When trigonal MgZn₅O₆ (space group #156) is calculated with GGA-PBEsol, the calculated Eg^dir is 0.874 eV.
When trigonal HfSiC₂ (space group #156) (at the lattice parameters of TiSiC₂) is calculated with GGA-PBE, the calculated Eg^dir is 0.741 eV.
In the lab, SnS (Pnma) shows a smallest direct gap of 1.3 eV (alpha-SnS, orthorhombic Pnma, single crystal, 300 K, spectroscopic ellipsometry). When SnS (space group Pnma) is calculated with HSE (remark: doubtful: the k-points may have missed a band edge, or a crossing of bands), the calculated Eg^dir is 1.328 eV.
As measured, Zr0.5Ti0.5O2 (alloy, Pbcn) has a band gap of 3.65 eV (diffuse reflectance at room temperature). We ran GGA-PBE on orthorhombic ordered Zr₀.₅Ti₀.₅O₂ (space group #30) and found that its calculated Eg^dir is 3.134 eV.
When monoclinic Ge₄SSe₂Te (space group #6) (-1% strain applied along the [100] axis) is calculated with PBE0@PBE, the calculated Eg^dir is 1.726 eV.
As measured, MgZnO2 (alloy, P63mc) has a band gap of 4.5 eV (film). We ran PBE0@PBE on MgZnO2 (space group P3m1) (+3% biaxial strain in the (0001) plane) and found that its calculated Eg^dir is 4.105 eV.
We ran mBJ on rhombohedral ordered Sn₀.₅Ge₀.₅S (space group #166) (at the lattice parameters of SnGeSe₂) and found that its calculated Eg^dir is 0.557 eV.
Experimentally, unstrained CdF2 (Fm-3m) has a smallest direct gap of 8.7 eV. We ran HSE06@PBE on cubic CdF₂ (at the lattice parameters of CaF₂) and found that its calculated Eg^dir is 5.455 eV.
When wurtzite SiGe (space group P63mc) (-1.2% uniaxial strain along [0001]) is calculated with LDA, the calculated Eg^dir is 0.473 eV.
We ran HSE06@PBE on AgLiClBr (space group P3m1) (+1% biaxial strain in the (10-10) plane) and found that its calculated Eg^dir is 3.356 eV.
When hexagonal BaGeSi₃O₉ (space group #188) is calculated with HSEsol, the calculated Eg^dir is 5.874 eV.
We ran HSE on trigonal LuInGa₂O₆ (space group #164) (at the lattice parameters of ScInGa₂O₆) and found that its calculated Eg^dir is 4.132 eV.
When hexagonal ScLu₂AlO₆ (space group #187) is calculated with HSEsol, the calculated Eg^dir is 4.630 eV.
When trigonal ordered HfS₀.₆Se₁.₄ (space group #156) is calculated with rev-vdW-DF2, the calculated Eg^dir is 1.137 eV.
We ran HSE03 on ZnSc₂O₄ spinel and found that its calculated Eg^dir is 4.670 eV.
We ran LDA on monoclinic Cd₂Zn₆S₆TeSe (space group #6) (+1% isotropic strain within the (100) plane) and found that its calculated Eg^dir is 0.441 eV.
We ran HSEsol on rhombohedral ScCu₃Se₃ (space group #148) (under an applied pressure of 15 GPa) and found that its calculated Eg^dir is 1.752 eV.
In the lab, SnO2 (P42/mnm) shows a band gap of 3.7 eV (rutile). We ran GW (G0W0 from PBE) on rutile SnO₂ and found that its calculated Eg^dir is 1.951 eV.
When tetragonal Pb₂HfTiO₆ (space group #123) (under an applied pressure of 8 GPa) is calculated with GGA-PBEsol, the calculated Eg^dir is 1.541 eV.
When a two-dimensional structure of In₆TeS₂Se₃ (strained -1.2% along both in-plane axes) is calculated with GGA-PBE, the calculated Eg^dir is 1.763 eV.
We ran GGA-PBEsol on a two-dimensional structure of SnSSe and found that its calculated Eg^dir is 0.933 eV.
When trigonal In₃GaTeSe₃ (space group #156) (-1% strain applied along the [11-20] axis) is calculated with PBE0, the calculated Eg^dir is 1.720 eV.
Measurements on SiO2 (P42/mnm) find an optical gap of 8.75 eV (single crystal, 290 K, optical absorption threshold). When quartz (SiO₂) (space group #154) is calculated with LDA, the calculated Eg^dir is 6.223 eV.
We ran r²SCAN on Cd4SSe2Te (space group Pm) (-2% biaxial strain in the (001) plane) and found that its calculated Eg^dir is 0.678 eV.
When Cd4HgS2Te3 (space group Cm) (-1% biaxial strain in the (100) plane) is calculated with GGA-PBE (remark: doubtful: the gap is so narrow that the bands may be crossed or inverted), the calculated Eg^dir is 0.095 eV.
We ran HSEsol on GeSnO3 (space group Amm2) (at 7.5 GPa) and found that its calculated Eg^dir is 4.540 eV.
We ran GGA-PBE on Li2NbPO6 (space group R3) and found that its calculated Eg^dir is 3.273 eV.
When tetragonal Sr₃ZrHf₂O₉ (space group #123) (+3% biaxial strain in (001), no Poisson relaxation) is calculated with PBE0@PBE, the calculated Eg^dir is 6.242 eV.
We ran HSE06@PBE on LiInO2 (space group I41/amd) (at 5 GPa) and found that its calculated Eg^dir is 4.287 eV.
When monoclinic MgHg₃ZnTe₅ (space group #8) is calculated with GGA-PBEsol (remark: doubtful: the gap is so narrow that the bands may be crossed or inverted), the calculated Eg^dir is 0.060 eV.
We ran HSE06@PBE on monoclinic Y₂GeSiO₇ (space group #8) (-1% strain applied along the [001] axis) and found that its calculated Eg^dir is 6.326 eV.
We ran GGA-PBE on Ge3Si (space group R3m) (+1.2% shear strain between [0001] and [11-20]) and found that its calculated Eg^dir is 0.176 eV.